DFT results

We ran BLYP on Cr3Si-type Ta3Si and found that its cell volume per atom is 17.5 Å³ per atom.
We ran DFT (PBEsol) on WCr3O8 in Cmmm (+0.8% biaxial strain in the (001) plane) and found that its cell volume per atom is 10.1 Å³ per atom.
We ran DFT (PBEsol) on FeSb2 in Pnnm and found that its cell volume per atom is 19.3 Å³ per atom. Experiment gives it a volume of 20.32 Å³/atom (diffraction).
We ran DFT (PBEsol) on Pt6AgZn in P4/mmm (-1% uniaxial strain along [100]) and found that its cell volume per atom is 14.9 Å³ per atom.
When In in P6/mmm is calculated with DFT (r2SCAN), the cell volume per atom is 27.0 Å³ per atom. In the lab, In (I4/mmm) shows a volume of 25.49 Å³/atom (diffraction).
When SnCl4 in P2/c (+1.6% biaxial strain in the (001) plane) is calculated with SevenNet-l3i5+D3(BJ) (machine-learned potential), the cell volume per atom is 27.9 Å³ per atom.
We ran PET-OMat-S (machine-learned potential) on Ba2ScTaO6 in P4/mmm and found that its cell volume per atom is 14.4 Å³ per atom.
When AlTaO4 in Pbcn (-2% uniaxial strain along [010]) is calculated with DFT (PBEsol), the cell volume per atom is 10.0 Å³ per atom. Measurements on unstrained AlTaO4 (Pbcn) find a volume of 10.06 Å³/atom (diffraction).
We ran DFT (PBE) on Cd3Ga2SnO8 in Cm (-2% biaxial strain in the (100) plane) and found that its cell volume per atom is 13.1 Å³ per atom.
We ran DFT (PBEsol) on ordered Zn2Sn0.5Si0.5O4 in F-43m and found that its cell volume per atom is 10.6 Å³ per atom.
When TiNiAl2 in Fm-3m (at 4.5 GPa) is calculated with EAM (force field), the cell volume per atom is 14.9 Å³ per atom.
When WMoN2 in P3m1 (+1.2% uniaxial strain along [11-20]) is calculated with DFT (PBEsol), the cell volume per atom is 10.0 Å³ per atom.
We ran PBE+U on Cs2Mn3CoF12 in R-3m and found that its cell volume per atom is 17.0 Å³ per atom.
We ran MACE-MPA-0+D3(BJ) (machine-learned potential) on orthorhombic perovskite KNbO3 and found that its cell volume per atom is 13.4 Å³ per atom. When KNbO3 (Amm2) is measured, the volume is 12.94 Å³/atom (diffraction).
We ran DFT (PBEsol) on CoNiGeSi in Pmmm (at 6 GPa) and found that its cell volume per atom is 11.2 Å³ per atom.
When Zn3SO2 in Cmc21 is calculated with DFT (r2SCAN), the cell volume per atom is 14.0 Å³ per atom.
We ran PET-OMAD-S (machine-learned potential) on PdIr3GeSi in Pmma (at 9 GPa) and found that its cell volume per atom is 13.6 Å³ per atom.
We ran DFT (PBEsol) on LiSi in Immm and found that its cell volume per atom is 18.2 Å³ per atom. In the lab, LiSi (I41/a) shows a volume of 15.70 Å³/atom (293 K, diffraction).
When L12 TaCo3 is calculated with DFT (PBEsol), the cell volume per atom is 11.6 Å³ per atom. In the lab, it shows a volume of 12.36 Å³/atom (diffraction).
We ran MACE-MPA-0+D3(BJ) (machine-learned potential) on ordered Sc0.25In0.75N in Pm-3m and found that its cell volume per atom is 12.4 Å³ per atom.
When ordered Mg0.5Zn0.5S0.75Se0.25 in P3m1 is calculated with DFT (r2SCAN), the cell volume per atom is 21.9 Å³ per atom.
We ran rigid-ion Morse (force field) on MgCaO2 in R-3m and found that its cell volume per atom is 11.5 Å³ per atom.
When L12 YTl3 is calculated with PET-OMAD-S (machine-learned potential), the cell volume per atom is 25.5 Å³ per atom. In the lab, it shows a volume of 25.63 Å³/atom (diffraction).
We ran DFT (PBEsol) on IrNi3Ge2Si2 in Pm (+3% biaxial strain in the (100) plane) and found that its cell volume per atom is 13.6 Å³ per atom.